Computed values

Calculations on hexagonal ordered Hg₀.₅Cd₀.₅S (space group P6₃mc) with PET-OMAD-S (machine-learned potential) yield a formation energy of -0.41 eV per atom.

As measured, Ta (P-421m) has a volume of 18.41 Å³/atom (diffraction). With revPBE, we obtain for cubic tantalum metal (space group Fm3̄m) a volume of 19.1 Å³ per atom.

With DFT-r2SCAN, we obtain for trigonal ordered Ge₀.₇₅Si₀.₂₅ (space group P3m1) a volume of 22.1 Å³ per atom.

Calculations on orthorhombic ordered Pt₂Ge₀.₇₅Si₀.₂₅ (space group Pmm2) with DFT-PBEsol yield a density of 16.48 g/cm³, a mean distance to the nearest neighbour of 2.461 Å, a lattice constant a of 4.313 Å, a lattice constant b of 6.035 Å, a lattice constant c of 6.994 Å and a mean distance from the Pt site to its first shell of neighbours of 2.809 Å.

With PBEsol+D3(BJ), we obtain for tetragonal Au₂In (space group I4/mmm) a formation energy of -0.19 eV per atom.

With DFT-PBEsol, we obtain for tetragonal Ba₂HfO₆Zr (space group P4/mmm) a volume of 14.5 Å³ per atom.

With DFT-PBE, we obtain for tetragonal NbO₄Ti (space group P4̄m2) (fixed ScNbO₄ cell) a mean distance to the nearest neighbour of 1.972 Å and a mean distance from the Ti site to its 4 nearest neighbours of 1.976 Å.

With PBE+D3(BJ), we obtain for hexagonal ordered GaSe₀.₅S₀.₅ (space group P6̄m2) (uniaxially strained by -1.6% along [11̄00]) a mean transverse strain of 0.387 %.

Calculations on monoclinic AlLu₄NbO₁₀ (space group Cc) with DFT-PBE yield a lattice constant a of 14.86 Å, a lattice constant b of 6.854 Å, a lattice constant c of 10.64 Å, a density of 7.036 g/cm³, a mean distance to the nearest neighbour of 1.939 Å and a β of the conventional cell of 121.4 °.

With DFT-PBE, we obtain for rhombohedral Li₂NbO₆Ta (space group R3̄) (+2% biaxial strain parallel to (101̄0), zero out-of-plane strain) an energy relative to the unstrained cell of 8.862 meV/atom and a mean in-plane stress, positive in tension of 6.744 GPa.

With MACE-MPA-0 (machine-learned potential), we obtain for hexagonal AgBaBi (space group P6₃/mmc) a formation energy of -0.67 eV per atom.

With GLLB-SC, we obtain for monoclinic MoSe₆Te₂W₃ (space group Pm) (remark: doubtful) an electron effective mass of 0.67 electron masses.